Computed values

| compound | symmetry | system | functional | remark | result | measured |
|---|---|---|---|---|---|---|
| Al₂CuNi | R3m | - | PET-OMat-S (machine-learned potential) | - | C44 57.74 GPa; ν_VRH 0.306; isotropic aggregate V_P 5.885 km s⁻¹; shear sound speed (polycrystalline) 3.108 km s⁻¹; Debye temperature from elastic constants 439.6 K | - |
| SnCoCl₄F₂ | P1̄ | - | DFT (PBEsol) | - | bulk modulus 31 GPa | - |
| RbSr2O6I | R-3 | - | r²SCAN+D4 | - | formation energy -1.94 eV atom⁻¹ | - |
| ordered SrSi₁.₅Ge₀.₅O₅ | P1̄ | at the lattice parameters of Ca₂Si₃GeO₁₀ | HSE06 hybrid DFT | - | calculated min. direct gap 6.653 eV | - |
| SrIn2 | I41/amd | - | HSE06 hybrid DFT | - | average DOS within approximately ±0.2 eV of the Fermi level 0.496 states/eV per atom | - |
| MoV₂Te₆ | C2/m | - | rVV10 | - | formation energy -0.21 eV atom⁻¹ | - |
| zincblende GaP | - | - | MS-B86bl | - | mean atomic volume 20.5 Å^3/atom | volume 20.24 Å³/atom (diffraction) |
| ZnCd3O8 | R-3 | - | DFT (PBEsol) | - | mean electronic dielectric constant ε_∞ 4.518; long-wavelength index of refraction (isotropic average) 2.126 | - |
| Na₆AsPS₈ | Pm | - | DFT (PBEsol) | - | shear sound speed (polycrystalline) 1.626 km s⁻¹; Debye temperature from elastic constants 184.2 K | - |
| Rb2SnCd2Te4 | C2/m | - | DFT (PBEsol) | - | calculated band-gap energy 0.87 eV | - |
| Al₂Ru₃W | P4/mmm | (100) in-plane biaxial strain of -1% | HSE06 hybrid DFT | - | mean atomic volume 13.6 Å^3/atom | - |
| AlAgS₂ | Pna2₁ | - | DD-RSH-CAM | - | calculated min. direct gap 4.039 eV | AlAgS2 (chalcopyrite, I-42d): band gap 3.13 eV |
| SnV₂ | I4/mmm | 9 GPa | DFT (PBEsol) | without LO-TO splitting | top zone-centre optical mode 288 1/cm | - |
| TiZrCN | R3m | - | r²SCAN+SOC | - | mean atomic volume 11.2 Å^3/atom | - |
| Al₂GaNP₂ | P3m1 | (0001) in-plane biaxial strain of -0.5% | r2SCAN meta-GGA | - | calculated min. direct gap 0.520 eV | - |
| ordered Pb₂CdSe₁.₅S₁.₅ | C2 | - | DFT (PBEsol) | doubtful: it relaxed to a cell whose proportions differ from the given one's by over 8% | hole conductivity effective mass (directional harmonic mean) 0.222 m_0; maximum phonon frequency at Γ (simulation cell) 212.4 1/cm; enthalpy of mixing ΔH_mix from the Immm end members Pb₂CdS₃ and Pb₂CdSe₃ 6.274 meV per atom | - |